First-principles data

Compound; Space group; Case; Functional; Remark; Result; experimental value
AlGaNiO₄; Imma; -; DFT (LDA); not the ground state; "theoretical largest eigenvalue gap in the neighborhood of the Fermi level 0.474 eV; theoretical ε(lowest unoccupied) − ε(highest occupied) 0.474 eV"; -
CdBe₂Se₃; Fdd2; Cl replacing Se (next to 3 Be and 1 Cd), 1/12 substitution; DFT-r2SCAN; -; "theoretical largest eigenvalue gap in the neighborhood of the Fermi level 1.912 eV; theoretical ε(lowest unoccupied) − ε(highest occupied) 0.000 eV"; -
iron vanadate-IV; -; -; DFT-HSE06; not the ground state; "theoretical largest eigenvalue gap in the neighborhood of the Fermi level 2.451 eV; theoretical ε(lowest unoccupied) − ε(highest occupied) 2.451 eV; maximum spin magnetic moment on a single atom 4.094 Bohr magnetons"; "FeVO4 (P-1): ordered moment = 4.51 μB (for Fe, the largest of three sites, along the ellipse's major axis, at 2 K, by neutron diffraction); FeVO4 (phase I, P-1): band gap = 2.1 eV"
chalcopyrite silver indium sulfide; I4̄2d; vanadium replacing Ag, 25% V-doped; DFT (LDA); doubtful: the moment doesn't fit the electron count, so bands are partly filled on this k-mesh; "theoretical largest eigenvalue gap in the neighborhood of the Fermi level 0.290 eV; theoretical ε(lowest unoccupied) − ε(highest occupied) 0.000 eV"; undoped AgInS2 (chalcopyrite, I-42d): band gap = 1.87 eV (300 K)
tungsten trioxide (WO₃); P4̄2₁m; Sc replacing W, 1/8 substitution; DFT-HSE06; doubtful; theoretical largest eigenvalue gap in the neighborhood of the Fermi level 2.124 eV; undoped WO3 (P21/c): band gap = 2.75 eV
Bi₂OS₂; P4/nmm; Te replacing S (4-fold site), 25% Te-doped; N12-SX; doubtful; "theoretical largest eigenvalue gap in the neighborhood of the Fermi level 0.910 eV; theoretical ε(lowest unoccupied) − ε(highest occupied) 0.910 eV"; undoped Bi2OS2 (tetragonal layered, CeOBiS2 type, P4/nmm): band gap = 0.99 eV (powder, diffuse reflectance)
Zn₃S₂Se; Pm; -; DFT (LDA); -; "theoretical largest eigenvalue gap in the neighborhood of the Fermi level 1.441 eV; theoretical ε(lowest unoccupied) − ε(highest occupied) 1.441 eV"; -
Ca2LaTaN4; Pmn21; neutral La vacancy, 32-atom cell; ωB97X; doubtful; theoretical largest eigenvalue gap in the neighborhood of the Fermi level 5.623 eV; -
AlIn₇As₈; I4̄m2; Sn replacing In (site 2 of 2), 1/14 substitution; DFT-HSE06; -; "theoretical largest eigenvalue gap in the neighborhood of the Fermi level 0.389 eV; theoretical ε(lowest unoccupied) − ε(highest occupied) 0.000 eV"; -
CuYO₃; Pbcm; Hg replacing Cu, 1/8 substitution; DD-r2SCANH; -; "theoretical largest eigenvalue gap in the neighborhood of the Fermi level 1.836 eV; theoretical ε(lowest unoccupied) − ε(highest occupied) 1.836 eV; cell spin magnetic moment 1 Bohr magnetons; maximum spin magnetic moment on a single atom 0.250 Bohr magnetons"; -
InGa3Al3Sb7; Imm2; -; DFT-r2SCAN; -; "theoretical largest eigenvalue gap in the neighborhood of the Fermi level 0.771 eV; theoretical ε(lowest unoccupied) − ε(highest occupied) 0.771 eV"; -
Ga2AlP3; Cc; neutral Al-on-Ga antisite (site 1 of 2), 48-atom cell; MGGAC; -; "theoretical largest eigenvalue gap in the neighborhood of the Fermi level 2.304 eV; theoretical ε(lowest unoccupied) − ε(highest occupied) 2.304 eV"; -